Relaxed structures from a DFT study of Re on Li's site in LiNbO3 (R3c)

They can include metastable forms and reference structures, such as a clean host or a free molecule. Learned potentials proposed many of the starting structures, and made any amorphous part.

A periodic cell (Li37Nb38O114Re, charge +3, atomic moments summing to 2.9 μB), relaxed in r2SCAN:
190
Lattice="7.7065 10.3818 4.6279 12.8441 -1.4831 -4.6279 -5.1376 11.8649 -4.6279" pbc="T T T"
Re 7.706 10.382 -9.128
O 8.372 8.985 -7.797
O 6.162 10.503 -7.797
O 8.581 11.658 -7.797
Li 5.123 8.904 -6.967
Li 10.275 8.885 -6.968
Li 7.717 13.356 -6.967
Nb 10.299 5.936 -6.233
Nb 2.559 10.357 -6.233
Nb 7.705 10.381 -6.16
Nb 10.258 14.85 -6.233
O 12.154 3.019 -5.371
O 9.275 4.579 -5.366
O 6.807 5.746 -5.374
O 11.955 5.757 -5.356
O 4.453 7.475 -5.375
O 9.586 7.488 -5.395
O 1.575 9.014 -5.356
O 6.724 8.999 -5.382
O 11.848 9.019 -5.375
O -0.895 10.211 -5.372
O 4.258 10.2 -5.395
O 9.393 10.224 -5.382
O 1.895 11.924 -5.367
O 6.998 11.923 -5.382
O 12.17 11.922 -5.374
O 4.139 13.478 -5.374
O 9.271 13.457 -5.395
O 11.946 14.642 -5.367
O 6.814 14.652 -5.375
O 9.586 16.375 -5.356
O 11.857 17.916 -5.371
Li 10.279 3.01 -4.651
Li 0.035 11.838 -4.652
Li 12.802 16.296 -4.651
Li 2.564 7.41 -4.625
Li 7.709 7.401 -4.625
Li 12.849 7.416 -4.624
Li 5.121 11.868 -4.625
Li 10.284 11.876 -4.625
Li 7.701 16.32 -4.624
Nb 10.145 0.116 -4
Nb -2.405 13.4 -4
Nb 15.374 17.628 -4
Nb 12.851 4.448 -3.92
Nb 7.729 4.453 -3.942
Nb -0.007 8.891 -3.92
Nb 5.118 8.896 -3.925
Nb 10.284 8.883 -3.925
Nb 2.559 13.324 -3.942
Nb 7.712 13.364 -3.925
Nb 12.826 13.366 -3.942
Nb 10.269 17.805 -3.92
O 5.816 1.541 -3.064
O 10.969 1.534 -3.065
O 3.554 3.086 -3.065
O 8.7 3.081 -3.066
O 13.856 3.077 -3.063
O 6.022 4.268 -3.06
O 11.167 4.261 -3.061
O 3.25 5.991 -3.061
O 8.389 5.985 -3.06
O 13.527 5.984 -3.05
O 0.985 7.538 -3.05
O 6.129 7.541 -3.068
O 11.271 7.528 -3.057
O -1.696 8.708 -3.063
O 3.45 8.72 -3.057
O 8.599 8.715 -3.07
O 13.734 8.719 -3.06
O 0.674 10.443 -3.062
O 5.814 10.44 -3.071
O 10.953 10.437 -3.069
O 16.099 10.434 -3.065
O -1.588 11.978 -3.065
O 3.555 11.988 -3.06
O 8.701 11.99 -3.071
O 13.841 11.981 -3.06
O 0.885 13.17 -3.066
O 6.033 13.167 -3.069
O 11.171 13.173 -3.06
O 16.305 13.166 -3.064
O 3.252 14.896 -3.06
O 8.393 14.897 -3.057
O 13.529 14.893 -3.066
O 0.993 16.438 -3.064
O 6.13 16.435 -3.06
O 11.274 16.441 -3.061
O 3.462 17.625 -3.065
O 8.601 17.623 -3.05
O 13.735 17.632 -3.065
O 10.956 19.36 -3.064
O 8.584 -0.147 -3.043
O -1.853 14.884 -3.043
O 16.383 16.408 -3.043
Li 7.681 1.502 -2.291
Li 10.277 5.933 -2.328
Li 15.386 5.919 -2.327
Li 0 5.961 -2.327
Li 5.141 5.955 -2.322
Li 2.567 10.378 -2.328
Li 7.705 10.381 -2.328
Li 12.82 10.374 -2.322
Li 0.027 14.842 -2.291
Li 5.154 14.815 -2.323
Li 10.271 14.833 -2.328
Li 15.406 14.801 -2.291
Li 7.73 19.265 -2.327
Nb 5.167 3.017 -1.663
Nb 0.06 3.056 -1.697
Nb 17.871 7.423 -1.697
Nb 15.352 11.865 -1.664
Nb 2.596 16.262 -1.664
Nb 5.184 20.664 -1.697
Nb 10.281 2.96 -1.621
Nb 2.564 7.415 -1.611
Nb 7.702 7.422 -1.622
Nb 12.845 7.412 -1.611
Nb -0.01 11.86 -1.621
Nb 5.144 11.864 -1.623
Nb 10.269 11.858 -1.623
Nb 7.706 16.317 -1.611
Nb 12.844 16.323 -1.621
O 1.801 0.025 -0.772
O 4.135 1.578 -0.776
O 1.681 2.788 -0.752
O 6.7 6.057 -0.753
O 9.379 7.231 -0.751
O 7.018 8.96 -0.759
O 17.293 8.962 -0.753
O 19.626 10.446 -0.772
O 4.14 10.508 -0.751
O 9.28 10.497 -0.759
O 6.818 11.688 -0.759
O 11.953 11.674 -0.754
O 17.114 11.693 -0.776
O 4.463 13.415 -0.754
O 9.597 13.407 -0.752
O 1.865 17.875 -0.776
O 4.14 19.395 -0.752
O 1.688 20.673 -0.772
O 6.801 2.786 -0.748
O 4.443 4.497 -0.741
O 9.586 4.506 -0.745
O 11.852 6.049 -0.746
O 1.561 6.052 -0.748
O 4.237 7.234 -0.739
O 14.527 7.226 -0.748
O 1.879 8.957 -0.746
O 12.165 8.953 -0.739
O 14.433 10.499 -0.741
O 1.677 11.692 -0.745
O 14.735 13.397 -0.749
O 11.854 14.948 -0.745
O 1.579 14.962 -0.748
O 6.713 14.959 -0.738
O 4.239 16.15 -0.741
O 9.384 16.14 -0.746
O 7.028 17.867 -0.748
Li 5.141 8.908 -0.051
Li 10.264 8.898 -0.052
Li 7.711 13.34 -0.052
Li 2.56 4.489 -0.002
Li 7.688 4.456 -0.026
Li 15.381 8.873 -0.002
Li 12.845 13.33 -0.026
Li 2.582 13.359 -0.026
Li 5.174 17.784 -0.002
Nb 5.137 5.936 0.698
Nb 10.261 5.893 0.663
Nb 2.539 10.411 0.663
Nb 7.705 10.381 0.684
Nb 12.838 10.381 0.698
Nb 5.138 14.827 0.698
Nb 10.313 14.839 0.663
O 3.458 5.745 1.577
O 5.821 7.476 1.58
O 10.97 7.464 1.558
O 3.547 9.014 1.558
O 8.698 9.014 1.552
O 13.843 9.023 1.577
O 6.024 10.206 1.552
O 11.163 10.204 1.58
O 8.393 11.925 1.552
O 6.13 13.466 1.58
O 8.599 14.667 1.558
O 5.813 16.377 1.576
Li 7.703 7.422 2.238
Li 5.141 11.863 2.237
Li 10.271 11.86 2.236

A periodic cell (Li37Nb38O114Re, charge +5, atomic moments summing to 1 μB), relaxed in r2SCAN with forces of up to 0.11 eV/Å left:
190
Lattice="7.7065 10.3818 4.6279 12.8441 -1.4831 -4.6279 -5.1376 11.8649 -4.6279" pbc="T T T"
Re 7.715 10.414 -9.163
O 8.294 9.051 -7.845
O 6.185 10.513 -7.815
O 8.59 11.595 -7.833
Li 5.114 8.914 -6.983
Li 10.28 8.884 -6.962
Li 7.72 13.363 -6.967
Nb 10.298 5.941 -6.24
Nb 2.549 10.341 -6.231
Nb 10.254 14.847 -6.238
Nb 7.686 10.381 -6.141
O 12.162 2.969 -5.37
O 9.273 4.573 -5.378
O 6.815 5.747 -5.389
O 11.952 5.735 -5.369
O 4.455 7.482 -5.394
O 9.578 7.491 -5.412
O 1.562 9.007 -5.36
O 6.716 8.989 -5.392
O 11.835 9.015 -5.396
O -0.913 10.217 -5.373
O 4.259 10.2 -5.414
O 9.387 10.219 -5.405
O 1.888 11.917 -5.365
O 6.985 11.928 -5.393
O 12.169 11.92 -5.384
O 9.266 13.446 -5.418
O 4.135 13.465 -5.388
O 6.821 14.638 -5.4
O 11.947 14.632 -5.376
O 9.601 16.376 -5.362
O 11.888 17.932 -5.365
Li 10.293 2.99 -4.689
Li 0.037 11.821 -4.677
Li 12.786 16.284 -4.684
Li 2.557 7.424 -4.632
Li 7.709 7.402 -4.624
Li 12.837 7.401 -4.637
Li 5.117 11.864 -4.623
Li 10.281 11.871 -4.638
Li 7.716 16.311 -4.639
Nb 15.383 17.589 -4.055
Nb 10.07 0.094 -3.987
Nb 7.752 4.445 -3.957
Nb 2.547 13.301 -3.956
Nb -2.355 13.43 -4.034
Nb 12.824 13.372 -3.951
Nb 12.85 4.428 -3.931
Nb -0.017 8.894 -3.924
Nb 5.112 8.894 -3.929
Nb 10.282 8.881 -3.934
Nb 7.712 13.363 -3.932
Nb 10.274 17.808 -3.929
O 5.799 1.533 -3.072
O 10.98 1.496 -3.081
O 3.548 3.096 -3.076
O 8.7 3.061 -3.083
O 13.873 3.062 -3.081
O 11.163 4.233 -3.083
O 6.023 4.265 -3.074
O 3.266 6.004 -3.078
O 8.389 5.976 -3.068
O 13.514 5.966 -3.061
O 6.129 7.544 -3.077
O 11.269 7.523 -3.07
O 0.986 7.553 -3.056
O -1.711 8.702 -3.073
O 3.445 8.721 -3.066
O 8.595 8.712 -3.082
O 13.726 8.71 -3.069
O 0.665 10.45 -3.078
O 5.814 10.44 -3.085
O 10.947 10.436 -3.082
O 16.089 10.425 -3.076
O -1.607 11.971 -3.082
O 3.551 11.985 -3.065
O 8.702 11.987 -3.084
O 13.846 11.98 -3.062
O 16.328 13.148 -3.059
O 0.875 13.174 -3.08
O 6.035 13.161 -3.077
O 11.175 13.174 -3.067
O 3.255 14.889 -3.07
O 8.394 14.897 -3.071
O 13.542 14.9 -3.089
O 0.998 16.447 -3.068
O 6.137 16.421 -3.069
O 11.289 16.447 -3.081
O 3.472 17.62 -3.071
O 8.613 17.616 -3.058
O 13.744 17.655 -3.079
O 10.95 19.383 -3.082
O 8.534 -0.12 -3.028
O -1.831 14.887 -3.049
O 16.376 16.412 -3.049
Li 10.285 5.921 -2.366
Li 2.559 10.373 -2.354
Li 10.273 14.842 -2.384
Li 7.65 1.513 -2.279
Li 15.356 5.905 -2.34
Li -0.005 6.035 -2.335
Li 5.158 5.974 -2.322
Li 7.706 10.38 -2.343
Li 12.803 10.368 -2.328
Li 5.169 14.791 -2.326
Li 15.415 14.78 -2.299
Li 0.04 14.851 -2.285
Li 7.762 19.233 -2.341
Nb 0.156 3.173 -1.841
Nb 17.824 7.421 -1.762
Nb 5.227 20.578 -1.787
Nb 10.295 2.913 -1.653
Nb 5.181 3.045 -1.693
Nb 15.335 11.85 -1.678
Nb 2.62 16.224 -1.692
Nb 12.888 16.374 -1.667
Nb 2.568 7.411 -1.618
Nb 7.706 7.419 -1.633
Nb 12.838 7.403 -1.62
Nb -0.04 11.861 -1.644
Nb 5.144 11.854 -1.633
Nb 10.27 11.86 -1.636
Nb 7.71 16.312 -1.617
O 4.125 1.565 -0.808
O 1.666 2.744 -0.751
O 6.795 2.776 -0.762
O 9.582 4.475 -0.762
O 1.556 6.044 -0.768
O 11.852 6.031 -0.761
O 6.694 6.061 -0.76
O 9.38 7.217 -0.759
O 14.529 7.21 -0.769
O 7.025 8.959 -0.761
O 4.138 10.503 -0.755
O 9.279 10.501 -0.767
O 1.663 11.692 -0.758
O 6.82 11.679 -0.77
O 11.949 11.659 -0.758
O 17.136 11.651 -0.79
O 4.479 13.408 -0.75
O 9.605 13.412 -0.756
O 14.75 13.387 -0.759
O 11.892 14.949 -0.775
O 1.582 14.964 -0.758
O 9.399 16.146 -0.766
O 1.865 17.886 -0.8
O 7.031 17.867 -0.761
O 4.442 4.494 -0.738
O 4.236 7.237 -0.735
O 12.161 8.938 -0.735
O 1.876 8.95 -0.75
O 17.336 8.959 -0.735
O 14.433 10.489 -0.734
O 6.728 14.953 -0.733
O 4.242 16.141 -0.733
O 4.142 19.413 -0.734
Li 7.723 13.32 -0.155
Li 7.667 4.446 -0.052
Li 5.147 8.913 -0.103
Li 10.25 8.891 -0.118
Li 12.877 13.3 -0.058
Li 2.56 4.506 -0.005
Li 15.349 8.843 -0.019
Li 2.59 13.364 -0.041
Li 5.194 17.768 -0.007
Nb 10.243 5.813 0.605
Nb 2.497 10.439 0.618
Nb 10.43 14.87 0.571
Nb 5.141 5.937 0.696
Nb 7.708 10.377 0.668
Nb 12.83 10.371 0.696
Nb 5.148 14.816 0.698
O 10.985 7.423 1.545
O 8.701 9.01 1.542
O 8.4 11.931 1.55
O 8.636 14.743 1.544
O 3.465 5.747 1.577
O 5.835 7.487 1.592
O 3.532 9.023 1.571
O 13.831 9.016 1.58
O 6.032 10.221 1.555
O 11.146 10.203 1.601
O 6.149 13.443 1.61
O 5.812 16.371 1.573
Li 7.709 7.4 2.182
Li 5.094 11.874 2.167
Li 10.303 11.879 2.167
O 6.897 8.9 3.859
O 9.399 10.354 3.884
O 6.893 11.774 3.894

A periodic cell (Li37Nb38O114Re, charge +2, atomic moments summing to 2 μB), relaxed in r2SCAN with forces of up to 0.12 eV/Å left:
190
Lattice="7.7065 10.3818 4.6279 12.8441 -1.4831 -4.6279 -5.1376 11.8649 -4.6279" pbc="T T T"
Re 7.71 10.382 -8.941
O 8.46 8.877 -7.761
O 6.032 10.485 -7.761
O 8.636 11.784 -7.76
Li 5.111 8.884 -6.94
Li 10.306 8.882 -6.94
Li 7.71 13.38 -6.939
Nb 7.709 10.382 -6.269
Nb 10.3 5.923 -6.229
Nb 2.553 10.365 -6.229
Nb 10.272 14.854 -6.23
O 12.167 3.008 -5.355
O 9.283 4.564 -5.358
O 6.811 5.746 -5.367
O 11.961 5.747 -5.352
O 4.449 7.475 -5.38
O 9.588 7.461 -5.382
O 1.57 9.016 -5.351
O 6.697 9.015 -5.408
O 11.856 9.011 -5.381
O -0.905 10.207 -5.355
O 4.242 10.214 -5.384
O 9.4 10.189 -5.409
O 1.884 11.927 -5.359
O 7.031 11.941 -5.408
O 12.172 11.921 -5.367
O 4.143 13.476 -5.368
O 9.298 13.468 -5.384
O 6.822 14.658 -5.381
O 11.959 14.653 -5.359
O 9.595 16.38 -5.352
O 11.865 17.928 -5.355
Li 10.287 3.002 -4.641
Li 2.574 7.415 -4.617
Li 7.699 7.425 -4.642
Li 12.844 7.418 -4.617
Li 0.028 11.838 -4.641
Li 5.154 11.867 -4.643
Li 10.273 11.851 -4.643
Li 7.706 16.311 -4.617
Li 12.81 16.304 -4.64
Nb 10.136 0.109 -3.978
Nb -2.403 13.414 -3.978
Nb 15.39 17.619 -3.978
Nb 12.862 4.449 -3.917
Nb 7.732 4.457 -3.934
Nb -0.006 8.883 -3.917
Nb 5.149 8.902 -3.939
Nb 10.268 8.905 -3.94
Nb 2.566 13.321 -3.935
Nb 7.707 13.336 -3.941
Nb 12.826 13.364 -3.934
Nb 10.267 17.81 -3.917
O 5.816 1.54 -3.054
O 10.96 1.539 -3.061
O 3.562 3.087 -3.058
O 8.7 3.081 -3.059
O 13.873 3.079 -3.06
O 11.178 4.263 -3.056
O 8.393 5.986 -3.05
O 6.137 7.539 -3.064
O 11.275 7.545 -3.059
O -1.698 8.694 -3.059
O 3.468 8.712 -3.058
O 8.595 8.72 -3.064
O 0.675 10.435 -3.057
O 5.825 10.444 -3.064
O 10.956 10.441 -3.064
O 16.098 10.437 -3.058
O -1.574 11.987 -3.062
O 3.56 11.986 -3.051
O 8.705 11.981 -3.064
O 0.89 13.173 -3.059
O 6.033 13.164 -3.063
O 11.172 13.173 -3.05
O 16.31 13.163 -3.054
O 3.255 14.892 -3.05
O 8.382 14.888 -3.059
O 13.535 14.89 -3.058
O 0.998 16.441 -3.054
O 11.272 16.446 -3.057
O 3.465 17.62 -3.058
O 13.74 17.617 -3.06
O 10.95 19.371 -3.06
O 8.554 -0.125 -3.041
O 6.028 4.269 -3.049
O 3.256 5.985 -3.048
O 13.533 5.988 -3.045
O 0.991 7.533 -3.044
O 13.741 8.724 -3.048
O 13.841 11.983 -3.049
O -1.814 14.902 -3.041
O 6.128 16.435 -3.048
O 16.385 16.367 -3.041
O 8.6 17.623 -3.044
Li 7.675 1.512 -2.28
Li 0.014 5.943 -2.313
Li 10.284 5.942 -2.326
Li 15.399 5.937 -2.314
Li 5.147 5.957 -2.312
Li 2.576 10.37 -2.326
Li 7.709 10.381 -2.321
Li 12.82 10.376 -2.312
Li 0.044 14.845 -2.28
Li 5.157 14.811 -2.312
Li 10.265 14.832 -2.325
Li 15.406 14.787 -2.28
Li 7.712 19.264 -2.313
Nb 0.052 3.012 -1.646
Nb 5.166 3.019 -1.649
Nb 10.28 2.97 -1.614
Nb 2.583 7.422 -1.611
Nb 7.707 7.425 -1.612
Nb 12.833 7.421 -1.611
Nb 17.919 7.434 -1.645
Nb 0.005 11.859 -1.614
Nb 5.15 11.86 -1.612
Nb 10.269 11.857 -1.612
Nb 15.355 11.86 -1.649
Nb 2.604 16.263 -1.649
Nb 7.708 16.299 -1.611
Nb 12.841 16.313 -1.613
Nb 5.156 20.696 -1.647
O 4.137 1.583 -0.776
O 1.71 2.792 -0.763
O 17.281 8.981 -0.762
O 17.115 11.689 -0.777
O 1.874 17.874 -0.777
O 4.136 19.373 -0.762
O 1.789 0.002 -0.686
O 6.805 2.79 -0.742
O 4.452 4.504 -0.727
O 9.588 4.51 -0.737
O 1.574 6.057 -0.743
O 6.707 6.062 -0.737
O 11.85 6.052 -0.737
O 4.251 7.241 -0.723
O 9.382 7.239 -0.738
O 14.521 7.23 -0.744
O 1.889 8.959 -0.737
O 7.022 8.961 -0.737
O 12.157 8.957 -0.723
O 19.659 10.444 -0.686
O 4.151 10.504 -0.737
O 9.282 10.497 -0.737
O 14.427 10.5 -0.727
O 1.685 11.69 -0.738
O 6.823 11.686 -0.738
O 11.95 11.674 -0.738
O 4.469 13.408 -0.737
O 9.594 13.401 -0.737
O 14.735 13.395 -0.741
O 6.718 14.946 -0.722
O 11.853 14.944 -0.737
O 1.585 14.959 -0.742
O 4.246 16.14 -0.727
O 9.387 16.133 -0.737
O 7.032 17.856 -0.742
O 1.68 20.699 -0.685
Li 2.571 4.498 -0.002
Li 7.697 4.459 -0.012
Li 5.146 8.912 -0.017
Li 10.262 8.897 -0.018
Li 15.372 8.874 -0.002
Li 7.717 13.335 -0.017
Li 12.842 13.332 -0.012
Li 2.585 13.352 -0.012
Li 5.182 17.771 -0.002
Nb 5.151 5.948 0.717
Nb 10.271 5.91 0.683
Nb 2.554 10.397 0.684
Nb 7.708 10.381 0.708
Nb 12.825 10.383 0.717
Nb 5.147 14.811 0.717
Nb 10.298 14.836 0.684
O 3.471 5.764 1.586
O 5.838 7.482 1.612
O 10.955 7.472 1.585
O 3.567 9.025 1.585
O 8.694 9.016 1.581
O 13.826 9.021 1.586
O 6.034 10.212 1.583
O 11.154 10.212 1.613
O 8.399 11.917 1.581
O 6.133 13.45 1.613
O 8.604 14.648 1.585
O 5.828 16.359 1.587
Li 7.726 7.403 2.258
Li 5.12 11.857 2.256
Li 10.281 11.886 2.254

A periodic cell (Li15Nb16O48Re, charge +6), relaxed in HSE06 with forces of up to 0.32 eV/Å left:
80
Lattice="-5.1376 -8.8986 0 -10.2753 0 0 -5.1376 -2.9662 -9.2559" pbc="T T T"
Re -5.125 -2.968 -9.11
Nb -17.782 -10.28 -8.557
Nb -13.009 -10.269 -8.551
Nb -15.419 -6.147 -8.555
Nb -10.266 -5.931 -8.504
O -9.389 -10.705 -7.777
O -14.832 -4.304 -7.775
O -6.574 -2.791 -7.769
O -11.91 -6.196 -7.654
O -6.737 -6.113 -7.652
O -11.866 -2.777 -7.655
O -14.51 -10.564 -7.606
O -12.198 -8.9 -7.65
O -17.287 -8.837 -7.608
O -14.414 -7.295 -7.605
O -9.224 -7.226 -7.65
O -9.669 -4.387 -7.648
Li -10.281 -8.851 -7.014
Li -12.788 -4.46 -7.017
Li -7.733 -4.482 -7.021
Li -15.4 -8.902 -6.771
Nb -12.848 -7.382 -6.187
Nb -7.72 -7.44 -6.189
Nb -10.241 -2.972 -6.188
Nb -5.13 -2.966 -6.047
O -16.01 -10.356 -5.325
O -10.952 -10.342 -5.296
O -13.847 -8.698 -5.329
O -8.732 -8.725 -5.335
O -16.364 -7.651 -5.32
O -11.193 -7.621 -5.299
O -13.458 -5.868 -5.33
O -8.341 -5.885 -5.303
O -11.271 -4.296 -5.307
O -6.096 -4.32 -5.285
O -8.619 -3.208 -5.33
O -13.746 -3.131 -5.293
Li -12.926 -10.383 -4.747
Li -17.928 -10.304 -4.74
Li -15.362 -6.008 -4.739
Li -10.268 -5.935 -4.735
Nb -15.401 -8.896 -3.892
Nb -10.385 -8.817 -3.937
Nb -7.713 -4.591 -3.939
Nb -12.703 -4.388 -3.937
O -6.774 -9.138 -3.026
O -14.782 -7.358 -3.021
O -9.654 -7.371 -2.993
O -11.82 -5.742 -2.989
O -9.326 -4.685 -2.987
O -4.167 -4.609 -3.011
O -7.026 -2.976 -3.017
O -12.166 -2.923 -2.951
O -9.241 -1.313 -3.026
O -4.189 -1.313 -3.011
O -11.922 -9.084 -2.948
O -6.711 -5.788 -2.947
Li -7.712 -7.451 -2.446
Li -12.853 -7.386 -2.44
Li -10.23 -2.962 -2.446
Li -5.126 -2.966 -2.303
Nb -4.961 -5.757 -1.756
Nb -7.633 -1.721 -1.759
Nb -2.796 -1.422 -1.755
Nb -10.264 -5.933 -1.668
O -8.303 -8.832 -0.708
O -11.295 -7.257 -0.715
O -13.762 -6.184 -0.7
O -8.612 -6.161 -0.706
O -10.9 -4.385 -0.709
O -5.731 -4.449 -0.703
O -8.742 -2.776 -0.705
O -3.558 -2.748 -0.711
O -6.111 -1.718 -0.703
O -13.813 -8.908 -0.649
O -5.919 -7.518 -0.638
O -11.073 -1.375 -0.638
Li -7.6 -4.426 -0.012
Li -2.635 -4.379 -0.023
Li -5.162 -0.096 -0.021

A periodic cell (Li15Nb16O48Re, charge +5, net moment 1 μB), relaxed in HSE06:
80
Lattice="-5.1376 -8.8986 0 -10.2753 0 0 -5.1376 -2.9662 -9.2559" pbc="T T T"
Re -5.127 -2.931 -9.116
Nb -17.788 -10.317 -8.593
Nb -15.468 -6.106 -8.591
Nb -13.013 -10.293 -8.535
Nb -10.278 -5.932 -8.516
O -9.379 -10.69 -7.792
O -14.862 -4.293 -7.796
O -6.646 -2.806 -7.764
O -12.218 -8.888 -7.666
O -9.247 -7.232 -7.66
O -11.917 -6.184 -7.662
O -6.775 -6.135 -7.665
O -9.671 -4.387 -7.666
O -11.862 -2.794 -7.665
O -14.535 -10.556 -7.614
O -17.327 -8.856 -7.635
O -14.431 -7.233 -7.624
Li -10.285 -8.859 -7.004
Li -12.824 -4.465 -7.033
Li -7.74 -4.468 -7.029
Li -15.424 -8.874 -6.804
Nb -12.847 -7.385 -6.198
Nb -7.736 -7.432 -6.2
Nb -10.257 -2.971 -6.199
Nb -5.149 -2.97 -6.08
O -13.861 -8.701 -5.355
O -8.742 -8.732 -5.354
O -16.033 -10.359 -5.336
O -10.952 -10.346 -5.308
O -16.372 -7.651 -5.349
O -11.207 -7.634 -5.311
O -13.469 -5.867 -5.342
O -8.344 -5.885 -5.308
O -11.275 -4.307 -5.321
O -6.111 -4.319 -5.3
O -8.633 -3.204 -5.347
O -13.764 -3.141 -5.326
Li -15.376 -6.008 -4.762
Li -12.918 -10.377 -4.7
Li -17.953 -10.314 -4.708
Li -10.266 -5.955 -4.733
Nb -12.711 -4.401 -3.957
Nb -15.409 -8.895 -3.91
Nb -10.35 -8.85 -3.924
Nb -7.716 -4.552 -3.933
O -11.914 -9.092 -2.975
O -6.773 -9.117 -3.043
O -9.658 -7.357 -3.015
O -14.793 -7.346 -3.047
O -6.724 -5.777 -2.957
O -11.838 -5.745 -3
O -9.341 -4.677 -2.997
O -4.184 -4.59 -3.027
O -12.177 -2.926 -2.992
O -7.06 -2.95 -3.037
O -9.25 -1.308 -3.05
O -4.139 -1.284 -3.003
Li -7.723 -7.452 -2.451
Li -12.864 -7.41 -2.44
Li -10.255 -2.922 -2.403
Li -5.129 -2.91 -2.324
Nb -4.964 -5.744 -1.781
Nb -10.256 -5.93 -1.679
Nb -7.667 -1.68 -1.72
Nb -2.707 -1.434 -1.695
O -13.728 -8.941 -0.673
O -8.317 -8.83 -0.718
O -5.941 -7.516 -0.654
O -11.287 -7.267 -0.736
O -13.769 -6.182 -0.733
O -8.623 -6.169 -0.714
O -5.742 -4.452 -0.709
O -10.921 -4.393 -0.723
O -8.72 -2.811 -0.719
O -3.555 -2.754 -0.718
O -6.103 -1.725 -0.722
O -11.096 -1.479 -0.693
Li -5.148 -0.104 -0.05
Li -7.627 -4.431 -0.018
Li -2.644 -4.41 -0.013

A periodic cell (Li15Nb16O48Re, charge +4, net moment 2 μB), relaxed in HSE06 with forces of up to 0.44 eV/Å left:
80
Lattice="-5.1376 -8.8986 0 -10.2753 0 0 -5.1376 -2.9662 -9.2559" pbc="T T T"
Re -5.185 -2.92 -9.105
Nb -17.797 -10.346 -8.609
Nb -12.982 -10.275 -8.558
Nb -15.442 -6.082 -8.564
Nb -10.278 -5.932 -8.517
O -9.39 -10.708 -7.791
O -14.806 -4.336 -7.78
O -6.678 -2.801 -7.751
O -12.207 -8.871 -7.661
O -9.256 -7.232 -7.656
O -11.918 -6.175 -7.663
O -6.77 -6.149 -7.665
O -9.665 -4.39 -7.664
O -11.852 -2.8 -7.66
O -14.509 -10.567 -7.633
O -17.355 -8.879 -7.639
O -14.426 -7.249 -7.623
Li -10.27 -8.879 -7.004
Li -12.835 -4.464 -7.03
Li -7.74 -4.469 -7.013
Li -15.431 -8.894 -6.823
Nb -12.839 -7.394 -6.195
Nb -7.733 -7.419 -6.198
Nb -10.26 -2.977 -6.198
Nb -5.141 -2.977 -6.099
O -13.849 -8.708 -5.351
O -8.737 -8.737 -5.354
O -16.365 -7.65 -5.354
O -16.031 -10.355 -5.349
O -10.937 -10.353 -5.325
O -11.2 -7.625 -5.31
O -13.468 -5.872 -5.343
O -8.338 -5.889 -5.313
O -11.276 -4.296 -5.311
O -6.113 -4.319 -5.304
O -8.63 -3.2 -5.347
O -13.764 -3.145 -5.32
Li -12.896 -10.381 -4.666
Li -17.947 -10.321 -4.722
Li -15.378 -6 -4.717
Li -10.255 -5.935 -4.715
Nb -15.408 -8.893 -3.912
Nb -10.323 -8.848 -3.926
Nb -7.699 -4.501 -3.909
Nb -12.748 -4.416 -3.932
O -14.788 -7.351 -3.056
O -11.903 -9.105 -3.007
O -6.776 -9.125 -3.049
O -9.648 -7.365 -3.009
O -11.843 -5.758 -2.997
O -6.728 -5.766 -2.965
O -9.353 -4.679 -3.01
O -4.19 -4.631 -3.032
O -12.181 -2.936 -2.982
O -7.087 -2.937 -3.025
O -9.262 -1.308 -3.047
O -4.143 -1.299 -3.004
Li -12.873 -7.438 -2.412
Li -7.699 -7.446 -2.425
Li -10.243 -2.93 -2.395
Li -5.164 -2.931 -2.325
Nb -10.261 -5.907 -1.673
Nb -5.002 -5.789 -1.721
Nb -7.695 -1.583 -1.655
Nb -2.703 -1.44 -1.69
O -13.633 -8.889 -0.727
O -8.319 -8.825 -0.734
O -5.975 -7.395 -0.689
O -11.271 -7.265 -0.73
O -13.765 -6.15 -0.72
O -8.625 -6.143 -0.716
O -10.913 -4.388 -0.721
O -5.745 -4.425 -0.715
O -8.725 -2.806 -0.726
O -3.554 -2.756 -0.71
O -6.099 -1.712 -0.717
O -11.123 -1.493 -0.675
Li -7.635 -4.411 -0.034
Li -2.623 -4.412 -0.003
Li -5.123 -0.086 -0.034
